DFT-PBEsol predicts that Ag1 B1 S2 (#122) has an average electron effective mass of 0.37 mₑ. DFT-r2SCAN predicts that hcp Mg (#194) (-2.4% uniaxial strain along [11-20]) has a mean atomic volume of 22.3 A^3/atom. In experiments on unstrained Mg (P63/mmc), the volume is 23.79 Å³/atom (diffraction). DFT-PBEsol predicts that Cu1 Ti5 (#65) (on the lattice of V5Cu) has a lowest zone-centre optic mode frequency (negative when imaginary) of 139.8 1/cm. PET-OMAD-S (machine-learned potential) predicts that LaPdBi (F-43m) has a formation energy per atom of -0.99 eV/atom. DFT-PBEsol gives Ni1 Pd2 Ta1 (#123) (-3.6% biaxial strain in the (001) plane) a magnetization M of 0.06 Bohr magnetons per atom. MACE-MPA-0 (machine-learned potential) predicts that Pt1 Ru1 (#123) (+3.6% shear strain between [100] and [001]) (remark: without LO-TO splitting) has an ω_max(Γ) of 176 1/cm. PET-OMAD-S (machine-learned potential) gives Cu1 Ga2 Hf1 (#123) a G_VRH of 61.36 GPa, a Hill-averaged Young's modulus of 156.9 GPa, a C11 of 177.5 GPa, a C12 of 89.07 GPa, a C13 of 82.30 GPa and a C33 of 201.3 GPa. DFT-PBEsol predicts that Y2AlGaO6 (P21/c) has a mean atomic volume of 10.5 A^3/atom. SevenNet-0 (machine-learned potential) gives Al1 In1 Pd2 (#225) a formation energy per atom of -0.65 eV/atom. DFT-HSE06 gives Co1 Nb2 Ni3 (#166) an average DOS within approximately ±0.2 eV of the Fermi level of 1.029 states/eV per atom, a G_VRH of 82.73 GPa, a Hill-averaged Young's modulus of 222.1 GPa, a C11 of 344.5 GPa, a C12 of 208.1 GPa and a C13 of 156.6 GPa. GAM gives CdB2GeO6 (R-3) (remark: doubtful: it includes the strain energy of another functional's geometry) a formation energy per atom of -1.70 eV/atom. DFT-r2SCAN gives BaOsAsO6 (P312) (remark: not the ground state) a lowest zone-centre optic mode frequency (negative when imaginary) of 90.28 1/cm. PET-OMat-S (machine-learned potential) gives Cs1 K1 Mg4 P4 Rb2 (#107) a formation energy per atom of -0.63 eV/atom. DFT-r2SCAN predicts that LuScCu2O2S2 (P4mm) has a hole effective mass m_h* harmonically averaged over directions of 0.845 mₑ. r2SCAN+SOC predicts that Ba2CuAu (R3m) (on the lattice of Ba2CuZn) has an average DOS within approximately ±0.2 eV of the Fermi level of 0.691 states/eV per atom and an average band velocity magnitude at E_F of 3.348 10⁵ m/s. DFT-r2SCAN gives Ba1 O8 S1 Se1 Sr1 (#156) a mean atomic volume of 17.8 A^3/atom. r2SCAN+D3(BJ)-ATM gives F5 Ga1 K2 (#123) (remark: doubtful) a hole effective mass m_h* harmonically averaged over directions of 3.830 mₑ. MACE-MPA-0 (machine-learned potential) predicts that TaVSn (Imma) has a mean atomic volume of 17.7 A^3/atom. PET-OMat-S (machine-learned potential) predicts that As1 S1 Sn2 (#166) (-2.4% uniaxial strain along [11-20]) (remark: without LO-TO splitting) has an ω_max(Γ) of 158 1/cm. vdW-DF3-opt2 gives PtCoO2 (R-3m) a mean atomic volume of 10.3 A^3/atom. PET-OMat-S (machine-learned potential) gives Br5 Cl1 Cs2 V2 (#38) (remark: not the ground state) a mean atomic volume of 33.6 A^3/atom. DFT-PBEsol gives hexagonal ZnTe (#186) (+2.4% biaxial strain in the (10-10) plane) a calculated minimum direct band gap of 0.961 eV. In the lab, ZnTe (P63mc) shows a band gap of 2.3 eV (nanostructure, micro-photoluminescence of single nanowires at room temperature). PBEsol+SOC predicts that Ge1 Si3 Sn2 (#156) (-2.25% biaxial strain in the (0001) plane) has an average DOS within approximately ±0.2 eV of the Fermi level of 0.059 states/eV per atom. DFT-PBEsol gives ScAl2N3 (I-4m2) (at 2.5 GPa) a mean atomic volume of 11.5 A^3/atom.